Simulation summary

| formula | symmetry | case | theory | remark | result | measured |
|---|---|---|---|---|---|---|
| SnHfSc | No. 129 | - | DFT (r2SCAN) | - | volume per atom 23 Å3/atom | - |
| manganese aluminate spinel | - | - | DFT (r2SCAN) | - | phonon mean free path at which the normalized cumulative κL reaches 0.5 (BTE with r2SCAN, T = 300 K) 47.4 nm; r2SCAN BTE 4ph share of heat-carrying phonon scattering at T = 300 K 2.9 % | - |
| Pt3Se4 | No. 166 | - | r2SCAN+D4 | - | volume per atom 20 Å3/atom | - |
| double perovskite CaBa2TeO6 | - | - | Meep, on r2SCAN with the gap of HSE06 | - | efficiency η of a metalens zone (λ = 532 nm) 21 % | - |
| Sn2Na5 | No. 166 | - | DFT (r2SCAN) | - | volume per atom 27 Å3/atom | - |
| t-zirconia | - | (001) facet | r2SCAN+rVV10 | - | surface formation energy 1.7 J/m² | ZrO2 (tetragonal, P42/nmc): mean surface energy 0.9 J/m² (powder, nanostructure, surface enthalpy, nanocrystalline, area from XRD crystallite size, oxide melt solution calorimetry) |
| CaSnB2O6 | No. 148 | - | an independent-particle absorption spectrum (r2SCAN, shifted to HSE06's gap) | - | theoretical energy of the absorption threshold above the fundamental gap 0.40 eV; double refraction for 589 nm light 0.075; optical constant n at 589 nm 1.74 | size of the birefringence 0.118 (nordenskioldine), refractive index 1.66 (nordenskiöldine, dolomite type, at 589 nm, along c, natural mineral) |
| CuLuSrSe3 | No. 63 | (011) facet | DFT (r2SCAN) | - | surface formation energy 0.5 J/m² | - |
| ZnTiF6 (zinc hexafluorotitanate) | No. 148 | - | DFT (r2SCAN) | - | rigidity modulus 29 GPa; modulus of elasticity 59 GPa | - |
| Ga4HfC4 | No. 164 | (0001) facet | DFT (r2SCAN) | - | surface formation energy 0.5 J/m² | - |
| Ag2RuSc8 | No. 12 | (40-3) facet | DFT (r2SCAN) | - | electron work function 3.1 eV | - |
| Ag2SnTe2Se | Cmc21 | gap: G0W0, wavelength: 248, thickness: 500 | an independent-particle absorption spectrum (r2SCAN, shifted to G0W0's gap) | - | theoretical energy of the absorption threshold above the fundamental gap 0.10 eV; optical constant n at 248 nm 2.39; double refraction for 248 nm light 0.524 | - |
| ordered Al2CSe0.5S0.5 | No. 82 | - | r2SCAN with independent particles and HSE06's gap, at long wavelengths | - | independent-particle birefringence Δn in the long-wavelength limit 0.070; zero-frequency IPA refractive index n(0) 2.48 | - |
| CsNO3 (cesium nitrate) | No. 59 | - | AMSET without the carriers' screening of phonons (r2SCAN's bands fitted to HSE06's, with spin-orbit coupling) | - | POP share of the total hole scattering rate at 600 K (pure crystal) 98 %; AMSET peak σS² along the most favorable axis divided by σS² along the least favorable axis at equal p-type doping and 600 K 33.8; (S²σ)_max for hole doping along the highest-PF axis (AMSET, T = 600 K) 0.8 μW/(cm K²); AMSET electrical conductivity at 600 K for a hole concentration of 10¹⁹ cm⁻³ 0.00 S/cm; AMSET carrier mobility at a p-type doping level of 10¹⁹ cm⁻³ and T = 600 K 0.0 cm²/(V s) | - |
| PtScSi | No. 62 | (101) facet | DFT (r2SCAN) | - | electron work function 3.5 eV | - |
| CuHgMn2O6 | P1 | - | r2SCAN+U | - | E_f -1.3 eV atom⁻¹ | - |
| A-site-ordered perovskite Sn4Cu3SrO12 | - | - | Boltzmann equation in r2SCAN+U | - | mean relative phonon linewidth at 300 K (BTE, r2SCAN+U) 1.07 % | - |
| Ni2BiS | Pmma | - | DFT (r2SCAN) | - | volume per atom 18 Å3/atom | - |
| ZnAg2SiSe2S2 | No. 5 | - | hybrid DFT (HSE06) | - | E_f -0.5 eV atom⁻¹ | - |
| Ni2MgF6 | No. 136 | - | r2SCAN+U | - | E_f -2.8 eV atom⁻¹ | - |
| jeppeite (potassium hexatitanate) | No. 12 | - | DFT (r2SCAN) | - | E_f -3.2 eV atom⁻¹ | - |
| A-site-ordered perovskite Co2LaBaO6 | No. 123 | - | DFT (r2SCAN) | - | mass density 7.03 g cm⁻³; energy relative to competing phases 85 meV per atom; cohesive energy Ec 5.47 eV atom⁻¹; density of states at the Fermi level 0.38 per eV per atom | - |
| CuCa2LiN2 | No. 136 | - | Meep, on r2SCAN+rVV10 with the gap of HSE06 | - | wire grid polarizer contrast ratio at 193 nm 20.0 dB; WGP transmission T (λ = 193 nm) 27 % | - |
| Fe7Ni3 | C2/m | - | DFT (r2SCAN) | - | rigidity modulus 69 GPa; modulus of elasticity 185 GPa | - |
| Sn2Ti5C3 | No. 166 | (01-12) facet | DFT (r2SCAN) | - | electron work function 3.9 eV | - |
| Hf5ZnSnSb2 | Cmcm | (011) surface | DFT (r2SCAN) | - | electron work function 3.9 eV | - |
| cubic BaZrO3 | Pm-3m | - | DFT (r2SCAN) | - | optical dielectric constant 4.48; lowest optical phonon frequency 104 cm-1; maximum zone-center phonon frequency with LO-TO splitting 691 cm-1 | electronic permittivity 4 |
| Fe3Co4Ge2 | P-3m1 | - | r2SCAN, for the best-conducting or the mean polarisation | above a zero of ε1 at 1.41 eV that is too damped to count | lowest plasmon resonance energy (max-conductivity or avg. polarization) 17.66 eV | - |
| In3ScO6 | No. 146 | - | G0W0 from r2SCAN | - | onset of fast impact ionization (II) by conduction electrons in one-shot GW 10.04 eV; theoretical G0W0 quasiparticle gap used in the ionisation rate calculation 4.08 eV; G0W0 onset of fast hole-initiated impact ionisation 11.5 eV; one-shot GW lifetime of electrons 15 eV above the bottom of the conduction band 1.69 fs | - |
| VO (vanadium monoxide) | No. 59 | - | Boltzmann equation in the hybrid HSE06 | without scattering by spins | ratio of maximum to minimum directional lattice thermal conductivity at 300 K from the Boltzmann transport equation with HSE06 1.37; min. principal κL (300 K, BTE, HSE06) 49.50 W m-1 K-1; direction-averaged lattice thermal conductivity κ_lat at 300 K from the HSE06 phonon BTE 58.44 W m-1 K-1; κl,avg (HSE06, T = 300 K, grain size 20 nm) 15.53 W m-1 K-1 | - |
| Y2Ni2Se | R-3m | - | DFT (r2SCAN) | the magnetic order is undecided | maximum on-site magnetic moment 0.40 μB; μ0M 0.00 T; magnitude of the spin polarisation of the Fermi-level density of states 0.00 %; E(lowest non-FM order) − E(FM) -1 meV per magnetic atom | - |
| lanarkite-type dilead molybdate | - | - | hybrid DFT (HSE06) | - | E_f -1.6 eV atom⁻¹ | formation enthalpy -1274 kJ/mol (298.15 K, solution calorimetry) |